formula & space group & case & method & remark & V/N [Å^3/atom] & observed \\
\hline
Ti2MnRh2CuGa2 & P-4m2 & - & GGA-PBEsol & - & 13.3 & - \\
TiS2 & P63/mmc & - & GFN1-xTB (tight binding) & doubtful: it relaxed to a cell whose proportions differ from the given one's by over 8% & 17.1 & TiS2 (C2/m): volume = 39.12 Å³/atom (diffraction) \\
monoclinic ordered Mg$_{0.5}$Cd$_{0.5}$GeAs$_2$ & C2, monoclinic & ordered C2 structure & SevenNet-l3i5+D3(BJ) (machine-learned potential) & - & 24.9 & - \\
triclinic C$_{10}$H$_8$BCl$_2$N$_2$ & P$\bar{1}$, triclinic & at a pressure of 4 GPa & rVV10 & doubtful: the cell isn't fully relaxed & 9.3 & C10H8BCl2N2 (P-1) at ambient pressure: volume = 11.18 Å³/atom (100 K, diffraction) \\